Computed values

| Formula | Symmetry | Method | Result | measured |
|---|---|---|---|---|
| HfCs4O4 | C2/m, #12 | r2SCAN meta-GGA | volume 25.8 A^3/atom | - |
| Pd8Ge | I4/mmm, #139 | PET-MAD-S 1.6 (machine-learned potential) | formation energy per atom -0.18 eV per atom | - |
| C6H21BN3P | Cc, #9 | rVV10 | volume 8.1 A^3/atom | volume 8.66 Å³/atom (158 K, diffraction) |
| Au2In3Sb5 | C2/m, #12 | TM | D(E) averaged from about 0.2 eV below to about 0.2 eV above EF 0.506 states/eV per atom | - |